Pd replacing Rh in tetragonal RhLaC2 (space group P41, no. 76) (1 in 8) was studied in HSE06, where its calculated HOMO-LUMO gap equals 0.000 eV.

Within optB88-vdW, orthorhombic AgAuSr (space group Pnma, no. 62) (remark: doubtful) is found to have a near-Fermi-level density of states (DOS, window half-width ≈ 0.4 eV) of 0.367 states/eV per atom.

Within r2SCAN+rVV10, neutral interstitial O in trigonal MoTaCN (space group P-3m1, no. 164) (32-atom cell) is found to have a near-Fermi-level density of states (DOS, window half-width ≈ 0.4 eV) of 0.330 states/eV per atom.

Within HSE06, I substituting for Cl in a sheet of OsO2Cl2 (1 in 8) (remark: doubtful: the cells may be in different spin or electronic states, so their differences needn't come from the stated change) is found to have a total magnetic moment per cell of 7.5 μB.

Within r2SCAN, the (100) surface of Pd4CuIn (space group C2/m) (12.5 Å film) is found to have a surface energy of 1.6 J/m2.

A neutral In-on-S antisite (site 2 of 4) in InGa3S4 (space group R3m) (32-atom cell) was studied in r2SCAN (remark: doubtful), where its total magnetic moment per cell equals 0.996 μB and its maximum site-projected spin moment equals 0.115 μB.

Within HSE06, a neutral S vacancy defect (site 1 of 8) in trigonal MoNb2SnS8 (space group P3m1, no. 156) (36-atom cell, from the pure elements) (remark: doubtful: it includes the strain energy of another functional's geometry) is found to have a defect formation energy of 2.2 eV.

Within optB88-vdW, C replacing B in monoclinic Ru2Y2BSi2 (space group C2/m, no. 12) (1 in 4) is found to have a near-Fermi-level density of states (DOS, window half-width ≈ 0.4 eV) of 0.432 states/eV per atom.

Within TASK, orthorhombic SrBaSi (space group Pnma, no. 62) is found to have a calculated band gap of 0.7 eV.

Within HSE12s, trigonal CdAl5Co6Si3 (space group P31m, no. 157) (middle pair) (remark: doubtful: it includes the strain energy of another functional's geometry) is found to have a pair interaction energy (negative = attractive) of -0.239 eV.

Within vdW-DF3-opt2, tetragonal GaInZn (space group P4/nmm, no. 129) is found to have a near-Fermi-level density of states (DOS, window half-width ≈ 0.4 eV) of 0.409 states/eV per atom.

orthorhombic Al2InNiIr2Ti3 (space group Amm2, no. 38) was studied in OFR2, where its near-Fermi-level density of states (DOS, window half-width ≈ 0.4 eV) equals 0.406 states/eV per atom.

Within HSE06, a neutral Cd vacancy (site 2 of 3) in Cd5HgTe6 (space group R3) (24-atom cell) (remark: doubtful) is found to have a calculated largest Eg near the Fermi energy of 1.094 eV, a total magnetic moment per cell of 0.240 μB and a maximum site-projected spin moment of 0.042 μB.

Neutral Al on the Mg site (next to 1 Al, 1 Cu and 10 Mg) in hexagonal AlCuMg14 (space group P-6m2, no. 187) (48-atom cell, from the pure elements) was studied in PET-OMat-S (machine-learned potential), where its defect formation energy equals 0.1 eV.

Within r2SCAN, a (0 0 1)-oriented tetragonal CoLaBC surface (space group P4/nmm, no. 129) (7.7 Å film) (remark: doubtful) is found to have a DOS spin polarization near EF of -67.07 %.

Within HSE06, hexagonal Al3ZnSc2 (space group P63/mmc, no. 194) (remark: doubtful: it includes the strain energy of another functional's geometry) is found to have a formation energy from the elements of -0.5 eV per atom.

rhombohedral ZnPdF6 (space group R-3, no. 148) was studied in PBEsol, where its calculated largest Eg near the Fermi energy equals 1.651 eV and its calculated HOMO-LUMO gap equals 1.651 eV.

Within HSE06, Pt replacing Bi (site 2 of 2) in beta-TaBiO4 (1 in 4) is found to have a substitution energy of 3.5 eV.

orthorhombic Mo2W3Ta3 (space group Immm, no. 71) was studied in EAM (force field) (remark: without LO-TO splitting), where its ω_max(Γ) equals 236 cm^-1.

Within PBEsol, rhombohedral Ni2CoFe2 (space group R-3m, no. 166) is found to have a formation energy from the elements of 0.0 eV per atom.

Within PBEsol, trigonal Ti3Si5C8 (space group P3m1, no. 156) is found to have a bulk modulus K of 197 GPa.

tetragonal BiPd12Mn2Sb (space group I4/mmm, no. 139) was studied in r2SCAN, where its mass density equals 11.25 g/cm³, its average distance from each atom to its closest neighbor equals 2.782 Å, its unit cell dimension a equals 5.656 Å, its unit-cell parameter c equals 15.85 Å, its mean nearest-neighbour (NN) distance of bismuth for a coordination number of 12 equals 2.863 Å and its mean nearest-neighbour (NN) distance of antimony for a coordination number of 12 equals 2.841 Å.

Within PBEsol, a (0 0 1)-oriented orthorhombic InAu surface (space group Cmcm, no. 63) (12.8 Å film) is found to have an E_vac − EF of 4.5 eV.

tetragonal InCdAg2La (space group P4/mmm, no. 123) was studied in PBEsol, where its near-Fermi-level density of states (DOS, window half-width ≈ 0.4 eV) equals 0.689 states/eV per atom.

Within rev-vdW-DF2, tetragonal InRu3Zr2 (space group P4/mmm, no. 123) is found to have a near-Fermi-level density of states (DOS, window half-width ≈ 0.4 eV) of 0.428 states/eV per atom.

Se replacing O in pyrite-type PbO2 (1 in 16) was studied in HSE06 (remark: doubtful: it includes the strain energy of another functional's geometry), where its substitution energy equals 3.3 eV.

Within r2SCAN, a neutral C vacancy defect (site 2 of 3) in rhombohedral ordered Zr0.4Ti0.6C (space group R-3m, no. 166) (40-atom cell) is found to have an average outward relaxation of the first-neighbor shell around the defect of 0.084 Å and a maximum host-atom displacement of 0.107 Å.

C replacing N in trigonal In3La9N2 (space group P-3m1, no. 164) (1 in 4) was studied in LDA, where its near-Fermi-level density of states (DOS, window half-width ≈ 0.4 eV) equals 0.831 states/eV per atom.

a (1 1 0)-oriented tetragonal Pd4Pt4Fe surface (space group I4/mmm, no. 139) (17.4 Å film) was studied in HSE06, where its near-Fermi-level density of states (DOS, window half-width ≈ 0.2 eV) equals 0.446 states/eV per atom, its DOS spin polarization near EF equals -40.08 % and its maximum site-projected spin moment equals 3.823 μB.

Within PBEsol, PtAgCu5Al (space group R3m) (remark: without LO-TO splitting) is found to have an ω_max(Γ) of 277 cm^-1.

Within LDA, the (001) surface of RuAl2 (space group I4/mmm) (4.2 Å film) is found to have a calculated band gap of 0.0 eV. In experiments on bulk RuAl2 (Fddd), the band gap is 0.3 eV (polycrystal, 95% dense, Arrhenius fit of resistivity above 500 K).

Within MACE-MPA-0 (machine-learned potential), Au replacing Sn in NiAs-type CuSn (1 in 16) is found to have a substitution energy of 0.3 eV.